lonsdaleite (carbon) by HSE06@PBE -> computed lowest direct band-gap energy E_dir 6.281 eV; vs experiment: C (diamond, Fd-3m): smallest direct gap = 7.4 eV (single crystal, 300 K, type IIa, optical)
magnesium cadmium zinc sulfide (MgCdZn2S4) (#156), (11-20) face, film 7.8 angstroms in thickness by HSE06@PBE -> computed lowest direct band-gap energy E_dir 3.522 eV
LiSi2N3(110) surface (#36), film 9.2 angstroms in thickness by WC -> computed lowest direct band-gap energy E_dir 3.886 eV
tantalum(V) nitride(001) surface (#63), film 15.4 angstroms in thickness by optB88-vdW -> computed lowest direct band-gap energy E_dir 1.320 eV
sodium bismuth sulfide, (11-20)-oriented film, thickness ≈ 8 Å, indexed as {110} in the underlying cubic cell by PBEsol -> computed lowest direct band-gap energy E_dir 1.929 eV
epsilon-indium monoselenide, atomically thin sheet, thickness of 3 layers by HSE06@PBE -> computed lowest direct band-gap energy E_dir 1.433 eV; vs experiment: InSe (P-6m2): optical gap = 2.84 eV (film, 1 layer, 300 K, photoluminescence)
2H-tungsten disulfide by vdW-DF-cx -> computed lowest direct band-gap energy E_dir 1.796 eV; vs experiment: smallest direct gap = 1.97 eV (roughly, as the A exciton's energy, at an unstated temperature, by spectroscopic ellipsometry, on exfoliated multilayer flakes)
SrCdF4 (R-3m) by HSE06@PBE -> computed lowest direct band-gap energy E_dir 6.682 eV
Al4P3As (#160) by HSE06 -> computed lowest direct band-gap energy E_dir 3.017 eV
α-platinum dioxide (#164), atomically thin sheet, thickness of 3 layers by HSE06@PBE -> computed lowest direct band-gap energy E_dir 3.533 eV
Cd2PCl(11-20) surface (#156), film 6.4 angstroms in thickness by HSE03 -> computed lowest direct band-gap energy E_dir 1.720 eV
rubidium oxide(10-11) surface (#166), film 18.2 angstroms in thickness by PBE -> computed lowest direct band-gap energy E_dir 0.319 eV
tantalum niobium oxide (TaNbO5) (#8), (010) face, film 3.9 angstroms in thickness by PBE0@PBE -> computed lowest direct band-gap energy E_dir 5.449 eV
bismuth oxytelluride(101) surface (#139), film 7.6 angstroms in thickness by r²SCAN -> computed lowest direct band-gap energy E_dir 1.587 eV
monoclinic copper germanium sulfide(010) surface (#9), film 5.6 angstroms in thickness by HSEsol -> computed lowest direct band-gap energy E_dir 1.354 eV; vs experiment: bulk Cu2GeS3 (Cc): band gap = 1.59 eV (exciton photoluminescence)
wurtzite cadmium telluride(10-10) surface (#186), film 15.9 angstroms in thickness by PBEsol -> computed lowest direct band-gap energy E_dir 1.100 eV; vs experiment: CdTe (P63mc): band gap = 1.47 eV (film, UV-Vis absorption)
ScAlN2 (P3m1), (11-20) surface, 10.0 Å film by PBE -> computed lowest direct band-gap energy E_dir 2.400 eV
GeSiN2O (P21) by PBE -> computed lowest direct band-gap energy E_dir 3.615 eV
Cu2InAlO4 (P-3m1), (10-10) surface, 10.6 Å film by LDA -> computed lowest direct band-gap energy E_dir 0.791 eV
indium gallium oxide (InGaO3) (#148), (0001) face, film 9.4 angstroms in thickness by HSE06@PBE -> computed lowest direct band-gap energy E_dir 3.483 eV; vs experiment: bulk InGaO3 (β-Ga2O3 type, C2/m): band gap = 3.3 eV (approximate)
wurtzite aluminum antimonide(10-10) surface (#186), film 15.1 angstroms in thickness by SCAN -> computed lowest direct band-gap energy E_dir 1.267 eV; vs experiment: bulk AlSb (F-43m): smallest direct gap = 2.21 eV (298 K)
tetragonal zirconium oxysulfide(101) surface (#129), film 9.3 angstroms in thickness by PBE0 -> computed lowest direct band-gap energy E_dir 2.969 eV
alumina, (0001)-oriented film, thickness ≈ 9 Å, In substituted for the outermost Al by PBE -> computed lowest direct band-gap energy E_dir 1.963 eV
W2SSe3 (P2/m), sheet, 1 layer by rev-vdW-DF2 -> computed lowest direct band-gap energy E_dir 1.672 eV